DFT results

Within r2SCAN+rVV10, BaAcCoNiC4 [P41] is found to have a formation enthalpy of -0.13 eV per atom. Ag2Mg2Fe(PO4)3 [C2/c] was studied in r2SCAN+U, where its formation enthalpy equals -2.29 eV per atom. Within r²SCAN, Cs3TaNb2O6F6 [Pc] is found to have a formation enthalpy of -3.16 eV per atom. Within r²SCAN, W3B5 [R32] is found to have a formation enthalpy of -0.28 eV per atom. La4InAl3N8 [P3121] was studied in HSE06, where its formation enthalpy equals -1.22 eV per atom. Cu5O6 [P2/m] was studied in r2SCAN+U, where its formation enthalpy equals -0.55 eV per atom. Sr4RuSi [P4/nmm] was studied in GGA-PBEsol, where its formation enthalpy equals -0.28 eV per atom. Within r²SCAN, Sc2ZrN3 [Immm] is found to have a formation enthalpy of -2.15 eV per atom. CuTiO3 [Cc] was studied in r2SCAN+U, where its formation enthalpy equals -2.23 eV per atom. W2S7 [P3m1] was studied in HSE06+D3, where its formation enthalpy equals -0.55 eV per atom. Within r²SCAN, LiAlS2 [P-4m2] is found to have a formation enthalpy of -1.46 eV per atom. VRe [Pm-3m] was studied in r²SCAN, where its formation enthalpy equals -0.44 eV per atom. Within r²SCAN, Mg8TiSn7N16 [R-3m] is found to have a formation enthalpy of -0.55 eV per atom. Ti2MoC3 [Immm] was studied in r²SCAN, where its formation enthalpy equals -0.70 eV per atom. Li3Hg5Bi [P-62m] was studied in GGA-PBEsol, where its formation enthalpy equals -0.27 eV per atom. Within r2SCAN+rVV10, NaGaSnP2 [P63mc] is found to have a formation enthalpy of -0.43 eV per atom. KYSnS4 [P21] was studied in HSEsol, where its formation enthalpy equals -1.36 eV per atom. Zn2GaGeI3 [Pmm2] was studied in r²SCAN, where its formation enthalpy equals -0.38 eV per atom. Mg2ZnN2 [I4/mmm] was studied in GGA-PBEsol, where its formation enthalpy equals -0.56 eV per atom. Cs2HgSnTe4 [C2/c] was studied in r2SCAN+rVV10, where its formation enthalpy equals -0.71 eV per atom. Within r²SCAN, TaNbNi4Zn2 [P4/mmm] is found to have a formation enthalpy of -0.24 eV per atom. MoTe2 [R3m] was studied in HSE06+D3, where its formation enthalpy equals -0.33 eV per atom. In experiments on MoTe2 (P21/m), the formation enthalpy is -84 kJ/mol (powder, 298.15 K, quoted from O'Hare and Hope). Within r2SCAN+rVV10, Tl2GeS4 [P-1] is found to have a formation enthalpy of -0.40 eV per atom. Within PBE0, ZnPd3O7 [R-3] is found to have a formation enthalpy of -0.49 eV per atom. BiNb3S6 [P6322] was studied in r²SCAN, where its formation enthalpy equals -1.14 eV per atom. Within r2SCAN+rVV10, Ni3GaTe2 [R3m] is found to have a formation enthalpy of -0.30 eV per atom. Within HSE06, ZnInAl2As3Se [Pmm2] is found to have a formation enthalpy of -0.58 eV per atom. Within HSEsol, InAl3N4 [Pmn21] is found to have a formation enthalpy of -1.19 eV per atom. Within r²SCAN, Tm2Zr5Nb [Amm2] is found to have a formation enthalpy of 0.09 eV per atom. Tl4O3 [P21/m] was studied in r²SCAN, where its formation enthalpy equals -0.73 eV per atom. Cs2NaP3O9 [R3] was studied in r²SCAN, where its formation enthalpy equals -2.41 eV per atom. Within r²SCAN, Sr2La3Sb3O14 [R-3m] (non-spin-polarized) is found to have a formation enthalpy of -2.74 eV per atom.